DFT results

## strontium hexaferrite (SrFe12O19)
r2SCAN0 results
V/N: 10.6 A^3/atom
observed: volume 10.81 Å³/atom (293 K, diffraction)